w-BN in P6₃mc, (0001)-plane biaxial strain: -1.2% by GW (G0W0 from PBE) → calculated energy gap 6.6 eV [expt.: unstrained BN (phase not stated): band gap = 6.4 eV (300 K, indirect)]
In₅S₅Cl in P2₁/m, (001)-plane biaxial strain: +2.25% by HSE06@PBE → calculated energy gap 1.8 eV
CuO in P6₃/mmc, (0001)-plane biaxial strain: +2% by PBE+D3(BJ) → (0001) out-of-plane strain -3.078 %
zinc-blende SiGe in F-43m by PET-OMat-S (machine-learned potential) → average volume per atom 22 A^3/atom
Ga6AlP3As4 in R3m by DFT (PBE) (remark: doubtful: it includes the strain energy of another functional's geometry) → E_f -0.4 eV/atom
Pb₂AlNbO₆ in P4/mmm by SevenNet-0 (machine-learned potential) (remark: without LO-TO splitting) → ω_max(Γ) 658 cm⁻¹
BiVO4 in Cmmm by DFT-LDA (remark: doubtful) → near-Fermi-level density of states (DOS, window half-width ≈ 0.2 eV) 0.087 states/eV per atom
CoNi₃Si₈ in Pmmm, +1.2% strain applied along the [001] axis by MACE-MPA-0 (machine-learned potential) → average volume per atom 13 A^3/atom
Sc₂CdS₄ in Fd3̄m by DFT-LDA → average volume per atom 21 A^3/atom
A-Gd₂O₃ by LDA+U → average volume per atom 14 A^3/atom [expt.: Gd2O3 (Ia-3): volume = 15.70 Å³/atom (diffraction)]
VTaHfC3 in P3m1 by DFT (PBEsol) → near-Fermi-level density of states (DOS, window half-width ≈ 0.2 eV) 0.279 states/eV per atom, orientationally averaged unscreened plasma frequency 3.835 eV, in-plane Drude plasma frequency 3.947 eV, intraband plasma frequency ωp (E ∥ c) 3.602 eV, (ρλ)_avg over directions 16.89 10⁻¹⁶ Ω m², ρ0λ within the basal plane 15.74 10⁻¹⁶ Ω m²
PbCaW₂S₆ in P4/mmm by DFT-LDA (remark: doubtful: it includes the strain energy of another functional's geometry) → E_f -0.6 eV/atom
C40 CrSi₂, pressure: 1.5 GPa by DFT (PBEsol) → lowest ω_opt(Γ) (< 0 if imaginary) 206.2 cm⁻¹
ZrPtS₄ in P2/m, -4.5% strain applied along the [010] axis by GW (G0W0 from PBE) → calculated Eg^dir 1.253 eV
SnSi3 in P21/m by r2SCAN meta-GGA (remark: without LO-TO splitting) → ω_max(Γ) 475 cm⁻¹
VO₂ in Pmc2₁, (001)-plane biaxial strain: +1.5% by revTPSS (remark: not the ground state) → largest atomic spin magnetic moment 0.931 μ_B, energy relative to the unstrained structure 4.456 meV per atom, mean in-plane stress σ∥ (positive = tensile) 4.976 GPa
GeBiSb₃Te₇ in P3m1, (0001)-plane biaxial strain: +3% by HSE06@PBE (remark: doubtful: the step to a band edge, which was taken from another method's bands, may not hold here) → calculated energy gap 0.2 eV
ordered W₀.₅Mo₀.₅Se₁.₅Te₀.₅ in P3m1, (0001)-plane biaxial strain: +0.8% by rev-vdW-DF2 → lowest ω_opt(Γ) (< 0 if imaginary) 24.80 cm⁻¹
ordered In₀.₅Ga₀.₅S in P6̄m2 by PBE+D3(BJ) → average volume per atom 24 A^3/atom
Nb3CoPd2Ge3 in Amm2 by optB88-vdW → near-Fermi-level density of states (DOS, window half-width ≈ 0.2 eV) 0.811 states/eV per atom
ordered Ge₀.₇₅Si₁.₂₅C in Pm, (100)-plane biaxial strain: -2.4% by r2SCAN meta-GGA → near-Fermi-level density of states (DOS, window half-width ≈ 0.4 eV) 0.168 states/eV per atom, mean in-plane stress σ∥ (positive = tensile) -5.364 GPa
ordered PbGe₀.₅Sn₀.₅ in R3m by DFT (PBE) (remark: without LO-TO splitting) → ω_max(Γ) 191 cm⁻¹
CsAsF₆ in R3̄ by PBE0@PBE → calculated Eg^dir 9.154 eV
ordered Hf₀.₅Zr₀.₅O₂ in R3̄m by DFT (PBEsol) → E_f -3.6 eV/atom